Simulation summary

Q: What does PBE+D3(BJ) give for Au2BrI (space group Amm2) (on the lattice of Au2ClI)?
A: The average distance from each atom to its closest neighbor is 2.600 Å and the average Br-site bond length (2 nearest neighbors) is 2.565 Å.

Task: estimate the DFT-PBE result for In2Al5 (space group R-3m) (+1.2% uniaxial strain along [11-20]).
Answer: unit-cell edge length c 51.14 Å, crystal density 4.348 g cm⁻³, average distance from each atom to its closest neighbor 2.882 Å, minimum distance from In to its nearest neighbors 3.054 Å, maximum first-shell bond length around indium 3.382 Å and mean ε_trans -0.367 %

Q: What does DFT-PBE give for Hf2ZrTiO8 (space group Amm2)?
A: The calculated band gap is 2.78 eV.

Task: estimate the DFT-r2SCAN result for In2Ga5As7 (space group P1) (+1.2% biaxial strain in the (100) plane).
Answer: strain energy 2.912 meV per atom and average in-plane normal stress (+ tensile, − compressive) 1.622 GPa

Q: What does DFT-PBE give for PbPd4Si (space group Pmmn)?
A: The formation energy per atom is -0.35 eV atom⁻¹.

Task: estimate the PET-MAD-S 1.6 (machine-learned potential) result for W2TiGeSi5 (space group I4mm).
Answer: K0 169 GPa

Q: What does PET-OMat-S (machine-learned potential) give for AuIn3Ni2 (space group Cmmm) (+1% uniaxial strain along [010])?
A: The strain energy is 0.561 meV per atom and the axial stress under uniaxial loading (tensile positive) is 0.957 GPa.

Task: estimate the vdW-DF-cx result for GaInO4Zn (space group R3m) (+0.8% biaxial strain in the (0001) plane).
Answer: calculated Eg (direct) 1.168 eV
In the lab, unstrained GaInO4Zn (R-3m) shows a band gap of 3.27 eV (powder, optical gap).

Q: What does optB86b-vdW give for MgSiTe3 (space group Cm) (at 1.5 GPa) (remark: doubtful)?
A: The average DOS within approximately ±0.2 eV of the Fermi level is 0.210 states/eV per atom.

Q: What does MACE-MPA-0 (machine-learned potential) give for Eu3O4Sr (space group Pm-3m) (on the lattice of BaEu3O4)?
A: The GH is 46.27 GPa, the Hill-averaged Young's modulus is 109.7 GPa, the second-order elastic constant C11 is 106.8 GPa, the second-order elastic constant C12 is 33.69 GPa, the second-order elastic constant C44 is 54.19 GPa and the Poisson's ratio (Hill) is 0.185.

Q: What does Stillinger-Weber (force field) give for Hg2Zn3S2Se3 (space group R3m) (remark: without LO-TO splitting)?
A: The top zone-centre optical mode is 427 cm⁻¹.

Q: What does DFT-PBE give for CuGaIn4S8 (space group F-43m) (+2% biaxial strain in the (111) plane)?
A: The average DOS within approximately ±0.4 eV of the Fermi level is 0.098 states/eV per atom, the strain energy is 6.481 meV per atom and the average in-plane normal stress (+ tensile, − compressive) is 2.480 GPa.

Task: estimate the MACE-MPA-0 (machine-learned potential) result for Mo6W (space group R-3) (-3% biaxial strain in the (0001) plane, other dimensions held).
Answer: strain energy 70.49 meV per atom and average in-plane normal stress (+ tensile, − compressive) -26.35 GPa

Q: What does PBE+U give for Ba5Nb2O15V2 (space group P-3m1)?
A: The largest single-site spin moment (m_max) is 0.000 μB.

Task: estimate the GW (G0W0@LDA) result for hexagonal diamond (C).
Answer: calculated band gap 4.71 eV
As measured, C (diamond, Fd-3m) has a band gap of 5.5 eV (300 K).

Q: What does revPBE+D3(BJ) give for Al3As5Ga2 (space group I-4m2)?
A: The orientationally averaged effective hole mass (harmonic average) is 0.193 m0.

Task: estimate the DFT-PBEsol result for MoRh3 (space group Pm-3m).
Answer: formation energy per atom -0.21 eV atom⁻¹

Q: What does GFN1-xTB (tight binding) give for Cu?
A: The GH is 18.67 GPa, the Hill-averaged Young's modulus is 51.55 GPa, the second-order elastic constant C11 is 87.10 GPa, the second-order elastic constant C12 is 64.51 GPa, the second-order elastic constant C44 is 26.14 GPa and the Poisson's ratio (Hill) is 0.381.
As measured, it has a shear modulus of 44 GPa (approximate), a Young's modulus of 117 GPa (fcc), a C11 of 168 GPa (fcc, single crystal, 298 K), a C12 of 121 GPa (single crystal, 300 K), a C44 of 75.4 GPa (at room temperature, by averaging published measurements, on single crystals) and a Poisson's ratio of 0.34 (fcc, 298 K).

Task: estimate the MACE-MPA-0 (machine-learned potential) result for O8Ta2TiY (space group C2).
Answer: GH 30.04 GPa and Hill-averaged Young's modulus 81.00 GPa

Q: What does DFT-r2SCAN give for Cu5Mo2Ti3 (space group P3m1) (at 10 GPa)?
A: The lattice constant a is 2.646 Å, the unit-cell edge length c is 22.00 Å, the crystal density is 8.127 g cm⁻³, the average distance from each atom to its closest neighbor is 2.577 Å, the minimum distance from Cu to its nearest neighbors is 2.463 Å and the maximum first-shell bond length around copper is 2.683 Å.

Task: estimate the vdW-DF-cx result for GeMgP2 (space group Pna21).
Answer: formation energy per atom -0.27 eV atom⁻¹

Task: estimate the PBE+D3 result for Bi6Te5Se (space group P3m1) (-2% biaxial strain in the (0001) plane) (remark: doubtful: it includes the strain energy of another functional's geometry).
Answer: strain energy 11.33 meV per atom

Task: estimate the DFT (LDA) result for BiVC2 (space group P63mc) (+2.4% biaxial strain in the (0001) plane).
Answer: calculated band gap 0.00 eV

Q: What does DFT-PBE give for W3NbS4Se4 (space group P-6m2)?
A: The calculated band gap is 0.00 eV.

Q: What does DFT-PBEsol give for Al3As2Sb (space group Imm2) (-1% uniaxial strain along [010]) (remark: without LO-TO splitting)?
A: The top zone-centre optical mode is 353 cm⁻¹.

Q: What does DFT-PBEsol give for Zn2HfSnO6 (space group P21/c)?
A: The lattice constant a is 5.306 Å, the b-axis length is 5.353 Å, the unit-cell edge length c is 9.434 Å, the crystal density is 7.834 g cm⁻³, the average distance from each atom to its closest neighbor is 2.020 Å and the interaxial angle β in the conventional cell is 124.0 deg.

Q: What does PET-OMAD-S (machine-learned potential) give for As2Cu4Hf3 (space group P-62m)?
A: The K0 is 143 GPa.

Q: What does DFT-PBEsol give for TiGeO4 (space group P21/c) (-4.5% uniaxial strain along [100])?
A: The maximum first-shell bond length around oxygen is 1.957 Å and the mean ε_trans is 1.461 %.

Q: What does DFT-PBE give for ZrTiN (space group Cmmm) (+1% uniaxial strain along [010])?
A: The maximum first-shell bond length around nitrogen is 2.265 Å and the mean ε_trans is -0.234 %.

Task: estimate the DFT-PBEsol result for LiO2Ti (space group R-3m) (on the lattice of LiAlO2).
Answer: average DOS within approximately ±0.2 eV of the Fermi level 0.339 states/eV per atom and average vF 4.449 10⁵ m/s

Q: What does PW91 give for Si4GeC3 (space group P-43m) (+2% uniaxial strain along [111])?
A: The atomic volume is 13.3 Å³ per atom.

Task: estimate the DFT-PBEsol result for zincochromite (Cr2O4Zn) (-2.4% biaxial strain in the (001) plane) (remark: not the ground state).
Answer: minimum optical phonon frequency ω_min at the Γ point (imaginary modes negative) 173.3 cm⁻¹